{"formula": "Cd5TeSe4", "sg": "P3m1", "xc": "r2SCAN+rVV10", "electron eff. mass (ab plane) [m₀]": 0.11, "electron effective mass me* along the c direction [m₀]": 0.10}
{"formula": "Am6MnS14Si2", "sg": "P3, no. 143", "xc": "HSE06 hybrid DFT", "calculated direct gap Eg^dir [eV]": 0.83}
{"formula": "Cd2Cs2STe2", "sg": "C2/m, no. 12", "xc": "r2SCAN + SOC", "ΔSO [eV]": 0.51, "spin splitting ΔEVB [meV]": 0.00, "spin-splitting coefficient αVB [eV Å]": 0.00, "SOC-induced conduction-band spin splitting [meV]": 0.00, "linear spin-splitting coefficient of the conduction band [eV Å]": 0.00}
{"formula": "Cu2NbSi4Ti", "sg": "P4mm, no. 99", "xc": "r2SCAN meta-GGA", "450 nm reflectance [%]": 51, "550 nm reflectance [%]": 50, "633 nm reflectance [%]": 57, "650 nm reflectance [%]": 58}
{"formula": "Ag9Ba3In2", "sg": "Immm, no. 71", "xc": "r2SCAN meta-GGA", "Re(ε) at 633 nm": -9.4, "ε″(633 nm)": 13}
{"formula": "CoPrSi", "sg": "P4/nmm, no. 129", "xc": "r2SCAN meta-GGA", "plasma energy ħω_p [eV]": 2.24, "Fermi-surface rms average of vF [×10⁵ m/s]": 3.50, "ρ0 × λ [×10⁻¹⁶ Ω m²]": 37.6, "min. plasma freq. [eV]": 1.58, "ωp,max [eV]": 2.50, "ρλ product along the best axis [×10⁻¹⁶ Ω m²]": 30.6}
{"formula": "AlC2TiW2", "sg": "P63/mmc, no. 194", "xc": "r2SCAN meta-GGA", "interband ε2 at 3 eV": 16, "interband ε2 at 5 eV": 14}
{"formula": "In2Mg3Sr", "sg": "C2/m, no. 12", "xc": "r2SCAN meta-GGA", "450 nm reflectance [%]": 66, "550 nm reflectance [%]": 61, "633 nm reflectance [%]": 62, "650 nm reflectance [%]": 62}
{"formula": "PaI2Br2", "sg": "Cmmm", "xc": "r2SCAN+rVV10", "Pa–Br nearest-neighbor distance [Å]": 2.69, "Pa–I nearest-neighbor distance [Å]": 3.09}
{"formula": "Ba8P5I", "sg": "I-4", "xc": "r2SCAN + SOC", "electronic band gap at the r2SCAN+SOC level [eV]": 1.41}
{"formula": "AuFeMn2N", "sg": "P4/mmm, no. 123", "xc": "r2SCAN meta-GGA", "reflectance trough wavelength [nm]": 450, "reflectance at the dip [%]": 39}
{"formula": "Cl6K2LaRb", "sg": "R3, no. 146", "xc": "r2SCAN+rVV10 shifted to the HSE06 gap", "n(0)": 1.56, "optical permittivity ε_opt": 2.43, "refractive index n (λ = 589 nm)": 1.57, "birefringence Δn at long wavelengths": 0.005, "birefringence at 589 nm": 0.006, "Abbe number Vd": 49}
{"formula": "Co7Zn", "sg": "Fm-3m, no. 225", "xc": "r2SCAN meta-GGA", "interband ε2 at 3 eV": 16, "interband ε2 at 5 eV": 5.0}
{"formula": "AgAlTi", "sg": "Cmcm, no. 63", "xc": "r2SCAN meta-GGA", "interband ε2 at 0.5 eV": 36, "interband ε2 at 0.75 eV": 46, "interband ε2 at 1 eV": 36, "interband ε2 at 1.25 eV": 26, "interband ε2 at 1.5 eV": 25, "interband ε2 at 2 eV": 24}
{"formula": "In2Mg5Sn", "sg": "Immm, no. 71", "xc": "r2SCAN meta-GGA", "mean atoms-in-molecules (AIM) charge on Mg [e]": 1.30, "mean atoms-in-molecules (AIM) charge on In [e]": -1.97, "mean atoms-in-molecules (AIM) charge on Sn [e]": -2.55}
{"formula": "Hf2InPd2", "sg": "P4/mbm, no. 127", "xc": "r2SCAN meta-GGA", "lightness in the CIE L*a*b* color space": 77, "a*": 1, "b* value": 0.00, "C*": 1}
{"formula": "AlB2-type B2Zr", "xc": "r2SCAN meta-GGA", "Re(ε) at 633 nm": 3.1, "ε″(633 nm)": 22}
{"formula": "HfNa2O7Si2", "sg": "P-1, no. 2", "xc": "r2SCAN meta-GGA", "formation energy per atom [eV/atom]": -3.03}
{"formula": "F4InLi", "sg": "Pbcn, no. 60", "xc": "r2SCAN shifted to the HSE06 gap", "n (E ∥ a, λ = 589 nm)": 1.49, "n (E ∥ b, λ = 589 nm)": 1.50, "index of refraction for c-polarized light (589 nm)": 1.49}
{"formula": "TiRuPt", "sg": "Cm", "xc": "r2SCAN meta-GGA", "calculated energy gap [eV]": 0.00}
{"formula": "B2Co3U", "sg": "P6/mmm, no. 191", "xc": "r2SCAN meta-GGA", "remark": "metallic, and in good metals electrons carry most of the heat", "bulk modulus divided by modulus of rigidity": 1.78, "longitudinal speed of sound [km/s]": 6.09, "transverse wave speed cT [km/s]": 3.46, "average sound velocity [km/s]": 3.84, "Debye temperature TD [K]": 520, "minimum phonon thermal conductivity [W m⁻¹ K⁻¹]": 1.5, "measured": "Debye temperature = 345 K (calorimetric, T^3 term of low-temperature specific heat)"}
{"formula": "PaMnH6", "sg": "R-3m", "xc": "r2SCAN meta-GGA", "B0 [GPa]": 127}
{"formula": "Si2Sn2Zr5", "sg": "Cmce, no. 64", "xc": "r2SCAN meta-GGA", "unscreened intraband plasma energy [eV]": 2.77, "minimum unscreened plasma energy over polarizations [eV]": 1.95, "lowest bulk plasmon energy [eV]": 16.65, "αs (opaque sample) [%]": 48, "T_vis of a 10 nm film [%]": 28, "spectral width of the indefinite-permittivity range [eV]": 0.00}
{"formula": "2H-AgNiO2", "sg": "P63/mmc", "xc": "r2SCAN+U", "interband ε2 at 0.5 eV": 35, "interband ε2 at 0.75 eV": 6.4, "interband ε2 at 1 eV": 2.4, "interband ε2 at 1.25 eV": 2.3, "interband ε2 at 1.5 eV": 4.5, "interband ε2 at 2 eV": 5.1}
{"formula": "GaLa2Ni", "sg": "P21/m, no. 11", "xc": "r2SCAN meta-GGA", "mean atoms-in-molecules (AIM) charge on La [e]": 1.07, "mean atoms-in-molecules (AIM) charge on Ni [e]": -1.11, "mean atoms-in-molecules (AIM) charge on Ga [e]": -1.04}
{"formula": "BaF4O4Pd2Sr3", "sg": "P4mm, no. 99", "xc": "r2SCAN meta-GGA", "formation energy per atom [eV/atom]": -2.82}
{"formula": "AgO5PSn", "sg": "C2/c, no. 15", "xc": "HSE06 hybrid DFT", "calculated direct gap Eg^dir [eV]": 3.34, "calculated E_gap with SO coupling [eV]": 3.14, "calculated SOC-corrected minimum direct gap [eV]": 3.27}
{"formula": "PdTi3S6", "sg": "R-3", "xc": "r2SCAN meta-GGA", "interband ε2 averaged over 800–2500 nm": 20}
{"formula": "B2Nb2Ti", "sg": "P4/mbm, no. 127", "xc": "r2SCAN meta-GGA", "smallest boron–boron separation d_min [Å]": 1.83, "Nb–B nearest-neighbor distance [Å]": 2.43, "Ti–B nearest-neighbor distance [Å]": 2.50}
{"formula": "CoNiSn4Y2", "sg": "Pm, no. 6", "xc": "r2SCAN meta-GGA", "size of the Ni NMR quadrupolar coupling CQ [MHz]": 4.46, "frequency of the uppermost Ni NQR line [MHz]": 2.26}
{"formula": "Cl4FrLi3", "sg": "Cmcm, no. 63", "xc": "r2SCAN meta-GGA", "c-axis hole mass mh,c [m₀]": 0.97, "a-axis hole effective mass [m₀]": 1.2}
{"formula": "ordered ZnIn0.5Ga2.5", "sg": "Immm, no. 71", "xc": "r2SCAN meta-GGA", "formation energy per atom [eV/atom]": 0.08}